Crystal & Space group & System & Method & Remark & Result & experimental value \\
\hline
In$_3$Ga$_2$N$_4$As & No. 160 & +1.5% uniaxial strain along [0001] & HSE06 & - & computed bandgap 0.00 eV & - \\
scandium oxysulfide & No. 194 & - & TASK & - & computed E$_g$^dir 3.674 eV & - \\
2H-CuAlO2 & P63/mmc & -1% biaxial strain in the (11-20) plane & r2SCAN & - & unit-cell parameter a 2.826 Å; c 11.20 Å; volumetric mass density 5.213 g/cm3; mean NN distance 1.857 Å; shortest center-to-vertex distance in the Cu coordination polyhedron 1.848 Å; longest Cu bond length in the first coordination shell 1.848 Å & unstrained CuAlO2 (P63/mmc): a = 2.858, c = 11.293 Å (diffraction); unstrained CuAlO2 (rhombohedral, R-3m): density 5.104 g/cm³ (X-ray) \\
CsRbHOCl & P1 & +0.75% biaxial strain in the (001) plane & r2SCAN & without LO-TO splitting & highest optical phonon frequency at Γ 3781 1/cm & - \\
intermetallic Ta$_5$Cr & No. 12 & +1% uniaxial strain along [001] & PBEsol & - & computed bandgap 0.00 eV & - \\
Y$_6$C$_3$Se$_2$S & No. 12 & +1.5% biaxial strain in the (001) plane, other dimensions held & PET-MAD-S 1.6 (machine-learned potential) & without LO-TO splitting & highest optical phonon frequency at Γ 448 1/cm & - \\
Cd$_3$GeN & No. 221 & - & HSEsol & - & average DOS within approximately ±0.2 eV of the Fermi level 0.389 states/eV per atom & - \\
Li$_2$HgSiSe$_4$ & No. 82 & - & LDA & - & electron effective mass 0.24 mₑ & - \\
Ta$_3$NbCo$_4$Ge$_4$ (tantalum niobium cobalt germanide) & No. 215 & +1% uniaxial strain along [110] & SG4 & - & elastic strain energy 1.257 meV per atom; uniaxial stress (+ tensile, − compressive) 2.792 GPa & - \\
Mg3BN3 & P4/mmm & - & r2SCAN & without LO-TO splitting & highest optical phonon frequency at Γ 1778 1/cm & - \\
SnGeO4 & Cmmm & +1.5% biaxial strain in the (001) plane & r2SCAN & - & unit-cell parameter a 6.533 Å; b-axis length 6.649 Å; c 3.021 Å; volumetric mass density 6.462 g/cm3; mean NN distance 1.938 Å; shortest center-to-vertex distance in the Ge coordination polyhedron 1.907 Å & - \\
barium zinc tungstate & No. 139 & on the lattice of Sr2ZnWO6 & r2SCAN & - & computed E$_g$^dir 3.649 eV & - \\
FeCu$_4$S$_4$ (iron copper sulfide) & No. 121 & +3% uniaxial strain along [001] & HSE06 & - & cell volume per atom 17.4 Å³/atom & - \\
Na3CuAgAuC6 & Cm & - & PBEsol+SOC & doubtful: it includes the strain energy of another functional's geometry & ΔH$_f$ 0.41 eV per atom & - \\
CdSbO$_2$F & No. 11 & - & r²SCAN+D3(BJ) & without LO-TO splitting & highest optical phonon frequency at Γ 676 1/cm & - \\
Cu$_3$Si$_2$ (copper silicide) & No. 166 & +3.38% shear strain between [0001] and [1-100] & TM & - & average DOS within approximately ±0.2 eV of the Fermi level 0.269 states/eV per atom & - \\
PtTe (platinum telluride) & No. 166 & -1.6% biaxial strain in the (0001) plane & r²SCAN+D3(BJ) & - & unit-cell parameter a 3.892 Å; c 20.64 Å; volumetric mass density 11.87 g/cm3; mean NN distance 2.586 Å; shortest center-to-vertex distance in the Pt coordination polyhedron 2.586 Å; longest Pt bond length in the first coordination shell 2.714 Å & unstrained PtTe (R-3m): a = 3.963, c = 19.98 Å (diffraction) \\
Hg$_5$Se$_3$Te$_2$ & No. 160 & - & r²SCAN+SOC & - & ΔH$_f$ -0.25 eV per atom & - \\
Cu$_2$CdSiSTe$_2$Se & No. 8 & +3.6% shear strain between [100] and [010] & r²SCAN+SOC & - & elastic strain energy 1.551 meV per atom; shearing stress (τ) 0.570 GPa & - \\
TiAl5Mo3Ni3 & Cmm2 & - & SG4 & doubtful: the cell and its end members may not have kept one structure & E$_{mix}$ (ref. Ti$_2$MoNi and Al$_2$MoNi, both P4/mmm) -10.14 meV per atom & - \\
In$_2$PAs & No. 160 & +3% biaxial strain in the (0001) plane & HSE06 & - & computed bandgap 0.44 eV & - \\
SrPdH2 & R-3m & - & PBEsol & doubtful & static dielectric constant κ 17.0 & - \\
Rh$_3$As$_2$ (rhodium arsenide) & No. 164 & - & RPA@r²SCAN & doubtful: it includes the strain energy of another functional's geometry & ΔH$_f$ -0.28 eV per atom & - \\
Cs2SrI3Cl & Immm & - & PET-MAD-S 1.6 (machine-learned potential) & - & Voigt–Reuss–Hill shear modulus 5.61 GPa; E$_{Hill}$ 14.53 GPa; ν$_H$ 0.296; aggregate compressional wave velocity V$_P$ 2.317 km/s; transverse sound velocity v$_t$ of the polycrystalline aggregate 1.248 km/s; Θ$_D$ (elastic) 112.0 K & - \\
Sr$_4$SbTe$_2$Cl & No. 139 & -1.2% biaxial strain in the (100) plane & HSE06 & - & computed E$_g$^dir 1.684 eV & - \\
intermetallic AuAg & No. 166 & - & BEEF-vdW & - & ΔH$_f$ -0.04 eV per atom & Ag0.5Au0.5 (alloy, Fm-3m): formation enthalpy -0.95 kcal/mol (solid solution) \\
Ni2In-type MnCoGe & - & +2.4% biaxial strain in the (10-10) plane & PBEsol & - & total magnetic moment per atom 0.98 μB per atom & MnCoGe (hexagonal Ni2In-type, P63/mmc): saturation moment per atom 0.9267 μB (literature measurement) \\
HfZrSe$_2$Te$_2$ & No. 164 & -1% biaxial strain in the (0001) plane & r²SCAN+D3(BJ) & - & cell volume per atom 27.5 Å³/atom & - \\
In$_2$GeI$_4$ & No. 12 & - & PBEsol & - & volumetric mass density 5.407 g/cm3; mean NN distance 3.053 Å; unit-cell parameter a 14.26 Å; b-axis length 4.400 Å; c 9.548 Å; β (conventional cell) 123.8 deg & - \\
CaSb$_2$S$_3$O & No. 8 & - & LDA & - & ΔH$_f$ -1.06 eV per atom & - \\
Al$_2$BiSe (aluminum bismuth selenide) & No. 166 & - & HSE06 & - & ΔH$_f$ -0.12 eV per atom & - \\
Zn$_2$SnGeP$_4$ & No. 82 & +3.6% shear strain between [100] and [001] & PBEsol & doubtful & mean high-frequency relative permittivity 12.50; directionally averaged long-wavelength refractive index 3.536 & - \\